At the DFT (r2SCAN) level, Mg3Pt3Au2B (space group P-62m, no. 189) shows an E_f of -0.6 eV/atom. At the r2SCAN+rVV10 level, MgZn17P4Se4S8 (space group P-42m, no. 111) shows a computed Eg of 1.2 eV. According to hybrid DFT (HSE06), RbW2O6 (space group Cmmm, no. 65) has an E_f of -2.1 eV/atom. According to DFT (PBEsol), Ta7Rh21Pt12 (space group P-6m2, no. 187) has a computed Eg of 0.0 eV. According to r2SCAN+rVV10, SnSbTeSeI (space group P321) has a computed Eg of 0.7 eV. At the r2SCAN+rVV10 level, the pyrochlore Ca2Ta2O7 (110) surface shows an E_surf of 1.6 J/m2. According to G₀W₀@r2SCAN (with r2SCAN's spin-orbit coupling added), Na8SnO6 (space group R-3, no. 148) has a computed smallest direct gap from G0W0 with spin-orbit coupling of 4.59 eV and a computed offset of the smallest direct gap above the band gap in G0W0 with SOC of 0.12 eV. According to DFT (r2SCAN), the scheelite-type AgReO4 (112) surface (on: cation) has a cation-site H2O adsorption energy of -0.71 eV, a cation-site NH3 adsorption energy of -0.88 eV and an adsorption energy difference (H2O minus NH3) at a metal or metalloid cation site of 0.16 eV. At the hybrid DFT (HSE06) level, Ca5(PO4)3Br (space group P63/m, no. 176) shows a magnetic moment of 0.0 Bohr magnetons per atom. According to DFT (r2SCAN), Sc6Ni12IrPt3Si7 (space group R3m, no. 160) has a mass per unit volume of 8.26 g/cm3, an E_compound − E_competing phases of 30 meV atom⁻¹, an E_coh per atom of 5.55 eV/atom and a density of states at the Fermi level of 0.54 per eV per atom. According to DFT (r2SCAN), the AgZnAl (10-11) surface (space group P-3m1, no. 164) has a WF of 4.3 eV. According to DFT (r2SCAN), Fe4CoSb4 (space group I4/m) has a rigidity modulus of 13 GPa and a Young modulus of 37 GPa. According to r2SCAN+rVV10, the Ca3MgS4 (310) surface (space group Pm-3m, no. 221) has an E_surf of 0.8 J/m2. According to DFT (PBEsol), bixbyite-type Sm2O3 has a volume of 16 Å³ per atom. As measured, it has a volume of 16.25 Å³/atom (diffraction). According to DFT (r2SCAN), Al4C3 (space group R-3c, no. 167) has a mass per unit volume of 2.87 g/cm3, an E_compound − E_competing phases of 285 meV atom⁻¹ and an E_coh per atom of 5.25 eV/atom. Measurements on Al4C3 (phase not stated) find a density of 2.95 g/cm³ (298 K, hexagonal). At the DFT (PBEsol) level, the (01-12) surface of NaY2S3 (space group P-3m1) shows a WF of 3.0 eV.